First-principles data

KNa$_{2}$H$_{3}$F$_{6}$ in C2/m / DFT-PBEsol / B$_{0}$ 29 GPa
CsNCO in R3m / HSE06+BSE / E$_{b}$ (lowest direct exciton) 2.193 eV / first bright exciton energy E$_{X}$ 3.578 eV / refractive index at 589 nm including excitonic effects 1.569
CsRbAuF$_{6}$ in Cm, (010) biaxial strain, ε = +1% / r2SCAN+SOC (remark: doubtful: the average over energy may be far from the value at the Fermi level itself, and can even change the other way) / electronic DOS in a window of about ±0.2 eV centered on the Fermi energy 0.602 states/eV per atom
altaite (PbTe) / DFT-r2SCAN / Δn (n$_{e}$ − n$_{o}$) 0.000
Bi4SeTe5 in R-3m, +1.6% uniaxial strain along [1-100], other dimensions held / rVV10 / lowest Γ-point phonon frequency excluding acoustic modes (imaginary reported as negative) 15.55 1/cm
Sn3Ge5 in Cm, +3% biaxial strain in the (001) plane / MACE-MPA-0 (machine-learned potential) / ΔE vs. the undeformed cell 12.23 meV/atom / direction-averaged in-plane stress σ$_{ip}$ (positive for tension) 2.261 GPa
SrCu$_{2}$Sn in R$\bar{3}$m / N12 / V/N 22.1 A^3/atom
IrB in P-6m2 / CHGNet 0.3.0 (machine-learned potential) (remark: without LO-TO splitting) / top zone-centre optical mode 426 1/cm
In$_{2}$BiSbO$_{8}$ in Immm / vdW-DF-C09 / enthalpy of formation -1.44 eV atom⁻¹
YHf$_{2}$N$_{3}$ in P$\bar{3}$m1 / DFT-r2SCAN / electronic DOS in a window of about ±0.2 eV centered on the Fermi energy 0.239 states/eV per atom
Pd$_{3}$GeSi$_{2}$ in P4/mmm / DFT-PBEsol (remark: without LO-TO splitting) / top zone-centre optical mode 310 1/cm
MgAl$_{2}$GeN$_{4}$ in I$\bar{4}$2m, (100) biaxial strain, ε = -1.5% / DFT-r2SCAN / V/N 10.9 A^3/atom
ZnV$_{2}$O$_{6}$ in Amm2, (001) biaxial strain, ε = -1% / MACE-MPA-0 (machine-learned potential) / ΔE vs. the undeformed cell 1.496 meV/atom / direction-averaged in-plane stress σ$_{ip}$ (positive for tension) -1.518 GPa
Cd$_{3}$Cu$_{2}$ZnO$_{6}$ in C2 / BLYP (remark: doubtful) / V/N 18.0 A^3/atom
Al$_{3}$BN$_{2}$P$_{2}$ in P$\bar{4}$m2, (001) biaxial strain, ε = +1.6% / DFT (LDA) / lowest Γ-point phonon frequency excluding acoustic modes (imaginary reported as negative) 175.1 1/cm
Ca$_{2}$HgNAs in P4/mmm / DFT-PBEsol / V/N 19.9 A^3/atom
MgZnZr$_{6}$O$_{2}$ in Fm$\bar{3}$m / DFT-r2SCAN / electronic DOS in a window of about ±0.4 eV centered on the Fermi energy 0.897 states/eV per atom / frequency of the highest optical mode at Γ in the computed cell 480.7 1/cm
Sn2AsS in R-3m / DFT-r2SCAN / electronic DOS in a window of about ±0.2 eV centered on the Fermi energy 0.474 states/eV per atom / intraband plasma frequency ω$_{p}$ (isotropic average) 5.740 eV / Drude ħω_p (ab-plane component) 5.791 eV / ω$_{p}$ ∥ c 5.639 eV / direction-averaged ρλ 12.87 10⁻¹⁶ Ω m² / basal-plane resistivity scaling figure of merit (ρ$_{0λ}$) 12.46 10⁻¹⁶ Ω m²
TiN in R3m / GFN1-xTB (tight binding) / V/N 9.5 A^3/atom; vs measured: TiN (Fm-3m): volume 9.49 Å³/atom (diffraction)
TaTiW$_{2}$ in Imm2 / DFT-HSE06 (remark: doubtful: it includes the strain energy of another functional's geometry) / enthalpy of formation -0.04 eV atom⁻¹
Ba$_{2}$SrCaTe$_{4}$ in I4/mmm / DFT-r2SCAN / mean electronic dielectric constant ε$_{∞}$ 5.472 / n$_{∞}$ (orientational average) 2.339 / Δn (n$_{e}$ − n$_{o}$) 0.000
Ba$_{2}$SiO$_{4}$ in P2$_{1}$/m / r2SCAN+D3(BJ)-ATM / V/N 17.3 A^3/atom; vs measured: Ba2SiO4 (Pnma): volume 15.84 Å³/atom (diffraction)
Mg$_{4}$ZnS$_{5}$ in I4/m / r2SCAN+D3(BJ) / enthalpy of formation -1.57 eV atom⁻¹
Mg$_{2}$Cd$_{2}$HgSe$_{5}$ in Imm2 / DFT (LDA) / hole effective mass (harmonic mean over directions) 0.227 m_0
MgZn$_{3}$O$_{4}$ in I$\bar{4}$2m, -0.5% [100] uniaxial strain / DFT-PBEsol / calculated E$_{g}$ (direct) 1.277 eV; vs measured: Mg0.25Zn0.75O (alloy, wurtzite, P63mc): band gap 3.8 eV (film, 300 K, optical absorption)
MgIn$_{8}$ in I4/mmm / HSE12s (remark: doubtful) / electronic DOS in a window of about ±0.2 eV centered on the Fermi energy 0.362 states/eV per atom
TaB$_{4}$ in P6$_{3}$/mmc / TM / V/N 8.6 A^3/atom
TaRuCoAl in P4mm / PET-OMat-S (machine-learned potential) / enthalpy of formation -0.50 eV atom⁻¹
Cs$_{2}$TiBr$_{4}$Cl$_{2}$ in I4/mmm / DFT-r2SCAN / mean electronic dielectric constant ε$_{∞}$ 3.357 / n$_{∞}$ (orientational average) 1.832
Mo$_{2}$RuAl$_{9}$ in P312 / PET-MAD-S 1.6 (machine-learned potential) / B$_{0}$ 138 GPa
Cu$_{2}$ZnSiS$_{2}$Se$_{2}$ in Fmm2 / DFT-PBEsol / calculated E$_{g}$ (direct) 0.781 eV
InSb in Cmcm, (010) biaxial strain, ε = +2.4% / SevenNet-0 (machine-learned potential) (remark: doubtful; without LO-TO splitting) / top zone-centre optical mode 129 1/cm; vs measured: unstrained InSb (zincblende, F-43m): highest zone-centre phonon 179.6 cm⁻¹ (300 K, polarized micro-Raman)